Fe2AsTe in P63/mmc by PBEsol => elastic stiffness c13 75.84 GPa, elastic stiffness c33 122.8 GPa, elastic stiffness c44 56.81 GPa, maximum spin magnetic moment on a single atom 1.081 μ_B, Poisson's ratio (Hill) 0.296, longitudinal sound speed in the polycrystalline material 4.433 km s⁻¹
Li₅PS in P4/mmm by PBEsol => elastic stiffness c13 26.52 GPa, elastic stiffness c33 73.30 GPa, elastic stiffness c44 49.94 GPa, Poisson's ratio (Hill) 0.158, longitudinal sound speed in the polycrystalline material 7.560 km s⁻¹, aggregate shear-wave velocity VS 4.816 km s⁻¹
CaBeNH in P3m1 by r²SCAN => elastic stiffness c13 49.44 GPa, elastic stiffness c33 99.50 GPa, elastic stiffness c44 84.16 GPa, Poisson's ratio (Hill) 0.271, longitudinal sound speed in the polycrystalline material 7.652 km s⁻¹, aggregate shear-wave velocity VS 4.287 km s⁻¹
Ta₂MnFeIr₂Al₂ in P-4m2 by r²SCAN => elastic stiffness c13 180.3 GPa, elastic stiffness c33 370.6 GPa, elastic stiffness c44 138.8 GPa, maximum spin magnetic moment on a single atom 1.570 μ_B, orbital part of the moment on the most strongly magnetic element 0.007 μ_B, Poisson's ratio (Hill) 0.290
MgNiGa in I4mm by r²SCAN => elastic stiffness c13 65.27 GPa, elastic stiffness c33 108.3 GPa, elastic stiffness c44 79.69 GPa, Poisson's ratio (Hill) 0.270, longitudinal sound speed in the polycrystalline material 5.125 km s⁻¹, aggregate shear-wave velocity VS 2.875 km s⁻¹
AuCu₂Al in P4/mmm by r²SCAN => elastic stiffness c13 132.6 GPa, elastic stiffness c33 185.6 GPa, elastic stiffness c44 75.76 GPa, Poisson's ratio (Hill) 0.355, longitudinal sound speed in the polycrystalline material 4.536 km s⁻¹, aggregate shear-wave velocity VS 2.149 km s⁻¹
RbMgAs in P4/nmm by r²SCAN => elastic stiffness c13 14.71 GPa, elastic stiffness c33 35.38 GPa, elastic stiffness c44 11.40 GPa, Poisson's ratio (Hill) 0.229, longitudinal sound speed in the polycrystalline material 3.749 km s⁻¹, aggregate shear-wave velocity VS 2.224 km s⁻¹
MgGeAs₂ in P-4m2 by PBEsol => elastic stiffness c13 43.76 GPa, elastic stiffness c33 93.13 GPa, elastic stiffness c44 24.40 GPa, Poisson's ratio (Hill) 0.342, longitudinal sound speed in the polycrystalline material 4.453 km s⁻¹, aggregate shear-wave velocity VS 2.180 km s⁻¹
CaCu₂In in R-3m by PBEsol => elastic stiffness c13 21.15 GPa, elastic stiffness c33 44.73 GPa, elastic stiffness c44 19.53 GPa, Poisson's ratio (Hill) 0.271, longitudinal sound speed in the polycrystalline material 3.863 km s⁻¹, aggregate shear-wave velocity VS 2.164 km s⁻¹
Li in I4/mmm by BLYP => elastic stiffness c13 12.48 GPa, elastic stiffness c33 16.58 GPa, elastic stiffness c44 11.29 GPa, Poisson's ratio (Hill) 0.320, longitudinal sound speed in the polycrystalline material 6.103 km s⁻¹, aggregate shear-wave velocity VS 3.140 km s⁻¹; vs lab value: Li (Im-3m): transverse speed of sound = 2.3 km/s (polycrystal, 295 K, ultrasonic pulse-echo); Li (bcc, Im-3m): longitudinal speed of sound = 6030 m/s (293 K); Li (phase not stated): Poisson's ratio = 0.359 (83 K)
Cd₂Mg₄S₃Se₃ in P3m1 by r²SCAN => elastic stiffness c13 37.44 GPa, elastic stiffness c33 90.42 GPa, elastic stiffness c44 15.65 GPa, Poisson's ratio (Hill) 0.351, longitudinal sound speed in the polycrystalline material 4.693 km s⁻¹, aggregate shear-wave velocity VS 2.251 km s⁻¹
Fe₄PtPd₂Ni₃ in P4mm by r²SCAN => elastic stiffness c13 170.1 GPa, elastic stiffness c33 254.3 GPa, elastic stiffness c44 93.66 GPa, maximum spin magnetic moment on a single atom 3.200 μ_B, Poisson's ratio (Hill) 0.341, longitudinal sound speed in the polycrystalline material 5.182 km s⁻¹
LaCoSiP in P4/nmm by r²SCAN => elastic stiffness c13 56.12 GPa, elastic stiffness c33 152.6 GPa, elastic stiffness c44 39.16 GPa, maximum spin magnetic moment on a single atom 0.670 μ_B, Poisson's ratio (Hill) 0.264, longitudinal sound speed in the polycrystalline material 5.483 km s⁻¹
CrRh₂ in I4/mmm by r²SCAN => elastic stiffness c13 190.1 GPa, elastic stiffness c33 435.9 GPa, elastic stiffness c44 164.8 GPa, Poisson's ratio (Hill) 0.280, longitudinal sound speed in the polycrystalline material 6.497 km s⁻¹, aggregate shear-wave velocity VS 3.594 km s⁻¹
Mn₄FeIr₃ in I4/mmm by PBEsol => elastic stiffness c13 223.6 GPa, elastic stiffness c33 309.8 GPa, elastic stiffness c44 168.9 GPa, maximum spin magnetic moment on a single atom 2.972 μ_B, Poisson's ratio (Hill) 0.324, longitudinal sound speed in the polycrystalline material 5.263 km s⁻¹
K₂NaP in P6₃/mmc by r²SCAN => elastic stiffness c13 9.59 GPa, elastic stiffness c33 34.03 GPa, elastic stiffness c44 10.85 GPa, Poisson's ratio (Hill) 0.236, longitudinal sound speed in the polycrystalline material 4.490 km s⁻¹, aggregate shear-wave velocity VS 2.639 km s⁻¹